How well do first-principles methods describe Ca5Si2O8(CO3) (P21/c)?

Volume
- calculated, r2SCAN: 12.76 Å³/atom
- measured: 12.85 Å³/atom (diffraction)
- measured: 12.85 Å³/atom (diffraction)

Density
- calculated, r2SCAN: 3.05 g/cm³
- measured: 3 g/cm³ (paraspurrite, single crystal, measured specific gravity)

Formation energy
- calculated, r2SCAN: -3.096 eV/atom
- measured: -1410.1 kcal/mol, or -3.2183 eV/atom (formation enthalpy, spurrite)